Simulation summary

Q: What does r²SCAN give for Zn2CrMn2O8 in Pmn21?
A: The largest atomic spin magnetic moment is 2.930 μB.

Task: estimate the r²SCAN result for Nb<sub>2</sub>V<sub>2</sub>Pt<sub>4</sub>O<sub>13</sub> in Imm2.
Answer: largest atomic spin magnetic moment 0.990 μB

Q: What does PW91 give for trigonal Y2MnSe4 in P3m1 (at p = 1.5 GPa)?
A: The largest atomic spin magnetic moment is 4.067 μB.

Task: estimate the GGA-PBE result for Cs2Cu3ZrF12 in R-3m.
Answer: largest atomic spin magnetic moment 0.735 μB

Task: estimate the PBE+U result for Mn<sub>7</sub>Li<sub>5</sub>O<sub>12</sub> in C2.
Answer: largest atomic spin magnetic moment 4.550 μB

Task: estimate the DFT-LDA result for SmTe (samarium monotelluride) in P6<sub>3</sub>/mmc (wurtzite starting geometry).
Answer: largest atomic spin magnetic moment 5.598 μB and energy difference ΔE vs. the rock salt (B1) structure 274.3 meV/atom

Q: What does HSE give for WCrN<sub>2</sub> in R-3m (keeping the CrNbN<sub>2</sub> lattice)?
A: The largest atomic spin magnetic moment is 2.464 μB.

Q: What does PBE+U give for VTi<sub>2</sub>Li<sub>3</sub>O<sub>6</sub> in C2/m?
A: The largest atomic spin magnetic moment is 2.420 μB.

Q: What does PBE+U give for RuCo<sub>2</sub>Sr<sub>5</sub>O<sub>10</sub> in I4/mmm?
A: The largest atomic spin magnetic moment is 2.330 μB.

Q: What does r²SCAN give for Mn<sub>2</sub>SeTe in P-6m2 ((0001) in-plane biaxial strain of +1.6%, no out-of-plane cell relaxation)?
A: The largest atomic spin magnetic moment is 4.285 μB.

Task: estimate the HSE result for Co<sub>2</sub>La<sub>2</sub>O<sub>3</sub>Se<sub>2</sub> in I4/mmm (ferromagnetically ordered).
Answer: largest atomic spin magnetic moment 2.599 μB
Measurements on Co2La2O3Se2 (I4/mmm) find an ordered moment of 3.5 μB (for Co, at 10 K, by neutron diffraction, on a powder).

Task: estimate the r²SCAN result for Mn<sub>4</sub>Rb<sub>2</sub>O<sub>9</sub> in P4<sub>2</sub>/m.
Answer: largest atomic spin magnetic moment 2.740 μB

Task: estimate the r²SCAN result for Nb<sub>2</sub>FePbO<sub>7</sub> in Cmc2<sub>1</sub>.
Answer: largest atomic spin magnetic moment 3.630 μB

Q: What does PBE+U give for RbMn4F13 in I-4?
A: The largest atomic spin magnetic moment is 3.860 μB.

Task: estimate the r²SCAN result for VNiAg<sub>2</sub>F<sub>7</sub> in Imma.
Answer: largest atomic spin magnetic moment 1.840 μB

Q: What does PBE+U give for fresnoite-type VBa<sub>2</sub>Si<sub>2</sub>O<sub>8</sub>?
A: The largest atomic spin magnetic moment is 1.040 μB.

Q: What does DFT-LDA give for NiAs-type CrTe in P63/mmc (spins alternating (0001) planes)?
A: The largest atomic spin magnetic moment is 2.998 μB.
In experiments on CrTe (NiAs type, P63/mmc), the ordered moment is 2.45 μB (for Cr).

Task: estimate the GGA-PBE result for NiSrBaO<sub>3</sub> in Imm2.
Answer: largest atomic spin magnetic moment 0.130 μB

Q: What does PBE+U give for CrZnCdO<sub>4</sub> in P4<sub>3</sub>22?
A: The largest atomic spin magnetic moment is 2.200 μB.

Q: What does PBE+U give for Na2MnSnO4 (sodium manganese tin oxide) in Pmn2_1?
A: The largest atomic spin magnetic moment is 4.570 μB.

Task: estimate the GGA-PBE result for α-chromia (under an applied pressure of 7.5 GPa).
Answer: largest atomic spin magnetic moment 2.483 μB
Measurements on Cr2O3 (R-3c) at ambient pressure find an ordered moment of 2.76 μB (for Cr, extrapolated to 0 K).

Task: estimate the GGA-PBEsol result for lithium niobate-type FeTiO<sub>3</sub> ((0001) in-plane biaxial strain of +2.25%).
Answer: largest atomic spin magnetic moment 3.613 μB, elastic strain energy 9.994 meV/atom and mean in-plane normal stress in the tension-positive convention 7.162 GPa
Experimentally, unstrained FeTiO3 (R-3) has an ordered moment of 4 μB (for Fe, approximate, neutron diffraction).

Q: What does r²SCAN give for MnBaGe<sub>2</sub>O<sub>7</sub> in Cmcm?
A: The largest atomic spin magnetic moment is 2.520 μB.

Task: estimate the HSE result for Sr2FeO3F in P4/nmm (+1% biaxial strain in the (001) plane).
Answer: largest atomic spin magnetic moment 4.172 μB

Q: What does PBE+U give for Eu2Ag2Pb in P42/mnm?
A: The largest atomic spin magnetic moment is 6.760 μB.

Q: What does GGA-PBEsol give for MnB<sub>4</sub> (manganese tetraboride) in Immm ((001)-layered antiferromagnetic order)?
A: The largest atomic spin magnetic moment is 0.583 μB and the ΔE vs. FM start is -5.72 meV per Mn atom.

Q: What does r²SCAN give for BiMnCs in P4/nmm (keeping the RbMnBi lattice)?
A: The largest atomic spin magnetic moment is 4.275 μB.
Measurements on unstrained BiMnCs (P4/nmm) find an ordered moment of 4.33 μB (powder, for Mn, 8.5 K, neutron diffraction).

Q: What does SCAN give for La2MnAlO6 in C2/m?
A: The largest atomic spin magnetic moment is 3.597 μB.

Task: estimate the GGA-PBEsol result for Fe3Co3Si2 in R3m (-1.5% biaxial strain in the (0001) plane).
Answer: largest atomic spin magnetic moment 2.663 μB, elastic strain energy 8.441 meV/atom and mean in-plane normal stress in the tension-positive convention -7.912 GPa

Q: What does r²SCAN give for Ni<sub>3</sub>Ca<sub>2</sub>Sr<sub>2</sub>F<sub>14</sub> in P-62m?
A: The largest atomic spin magnetic moment is 1.760 μB.

Q: What does WC give for spinel zinc thiochromite in Fd-3m (uniaxial [001] strain of -1.5%)?
A: The largest atomic spin magnetic moment is 3.042 μB.

Q: What does PBE+U give for a two-dimensional (2D) nanosheet of FeCrO<sub>4</sub> (iron(II) chromate) (uniaxially strained in-plane by +3%, normal to a shortest lattice vector)?
A: The largest atomic spin magnetic moment is 3.481 μB.